Experiment gives unstrained MgTe (zincblende, F-43m) a band gap of 3.4 eV (direct, low temperature). rev-vdW-DF2 predicts that magnesium telluride (space group #166) (-0.5% isotropic strain within the (0001) plane) has a computed minimum direct band gap of 2.104 eV. In the lab, Cs2TeCl6 (Fm-3m) shows a volume of 31.65 Å³/atom (diffraction). DFT-r2SCAN gives vacancy-ordered double perovskite cesium tellurium chloride a mean atomic volume of 33 Å³/atom. N12 predicts that KNa₄CuO₂Se (space group #123) (uniaxial [001] strain of +1.5%) has a total energy per atom referenced to zero strain of 0.835 meV/atom and a uniaxial stress σ (positive in tension) of 0.953 GPa. DFT-PBEsol gives TiGe (space group #71) a mean atomic volume of 16 Å³/atom.